crystal, space group, system, method, result, lab value
rock-salt baria, -, -, r2SCAN+rVV10, density 6.06 g/cm³; energy above competing phases -513 meV/atom; cohesive energy 5.37 eV/atom, "density 6.09 g/cm³ (halite, calculated from molar volume), cohesive energy 5.15 eV per atom (from formation heats)"
Ag2AuIn4Sn2, #139, -, r²SCAN, density 8.38 g/cm³; cohesive energy 2.89 eV/atom; states at Fermi level 0.37 per eV per atom, -
LiAg3Te2, P-1, -, r2SCAN+rVV10, net magnetic moment 0.00 μB/atom, -
ScMgIn, #156, NSP calculation, r²SCAN, calculated band gap 0.00 eV, -
Na4TiFe2As4, I-42m, -, r2SCAN+rVV10, largest atomic moment 3.08 μB; magnetisation 0.00 T; lead of parallel spins over the best other order -132 meV per magnetic atom, -
LiPdAs, #194, -, r²SCAN, density 6.88 g/cm³; energy above competing phases 12 meV/atom; cohesive energy 3.41 eV/atom; states at Fermi level 0.37 per eV per atom, -
Rb4SnO4, #2, -, r²SCAN, volume 22.6 Å³/atom, "volume 22.45 Å³/atom (293 K, diffraction)"
dilithium carbonate, #5, -, r2SCAN+rVV10, formation energy -2.02 eV/atom, Li2CO3 (C2/c): formation enthalpy -1215.9 kJ/mol (298 K)
iron(IV) fluoride, #63, -, r2SCAN+U, largest atomic moment 3.21 μB; magnetisation 0.00 T; lead of parallel spins over the best other order -61 meV per magnetic atom, -
RbTaS3, Cmc21, -, r²SCAN, density 4.11 g/cm³; cohesive energy 4.83 eV/atom, -
dirhenium decachloride, #87, -, r2SCAN+rVV10, largest atomic moment 1.07 μB; magnetisation 0.00 T; lead of parallel spins over the best other order -17.4 meV per magnetic atom, -
WO3, P4/nmm, -, r²SCAN, density 6.90 g/cm³; energy above competing phases 10 meV/atom; cohesive energy 6.43 eV/atom, "WO3 (P21/c): density 7.16 g/cm³ (crystalline, approximate), cohesive energy 2439.8 kJ/mol (standard enthalpy of atomisation at 298 K)"
CuBS2, #115, -, PBE, formation energy -0.26 eV/atom, -
Mg2H(BH4)3, #5, -, HSE06, calculated band gap 6.99 eV, -
Li2PtSn, #216, -, r²SCAN, volume 15.7 Å³/atom, -
Cu2AlBS4, Pc, -, r2SCAN+rVV10, net magnetic moment 0.00 μB/atom, -
Ac5SbSe4, #139, element: F, r2SCAN+rVV10, mean binding energy of F in the voids 5.78 eV per atom; swelling on filling with F 6.2 %; F atoms taken up per formula unit 4; energy above rivals once filled with F 87 meV per atom; mean binding energy of the F that fills it 5.78 eV, -
rhombohedral yttrium oxide fluoride, #166, -, G0W0 with the Bethe-Salpeter equation (from r2SCAN), calculated optical gap by G0W0 and the Bethe-Salpeter equation 6.40 eV; energy of the lowest direct exciton by G0W0 and the Bethe-Salpeter equation 6.40 eV; calculated binding energy of the exciton that the optical gap counts 1.21 eV, band gap 7.2 eV (powder)
KMn(SeO4)2, #2, -, r²SCAN, spin polarisation of a current along its best direction 0.0 %; largest altermagnetic splitting 0.00 eV; mean altermagnetic splitting 0.000 eV, -
MgZn3S4, #215, -, r2SCANh, calculated least direct gap 3.60 eV; density 3.56 g/cm³; energy above competing phases 19 meV/atom, "Zn0.75Mg0.25S (alloy, P63mc): band gap 3.95 eV (film, 300 K, optical transmission)"
tribarium diantimonide, #167, -, r2SCAN+rVV10, density 4.25 g/cm³; cohesive energy 3.64 eV/atom, -
monoclinic scandium oxide fluoride, -, -, DD-r2SCANH, calculated band gap 7.93 eV, -
BaSrBe2O(BO3)2, P312, -, r2SCAN+rVV10, formation energy -3.05 eV/atom, -
post-perovskite CaPtO3, -, -, r²SCAN, density 8.23 g/cm³; energy above competing phases -16 meV/atom; cohesive energy 5.05 eV/atom, -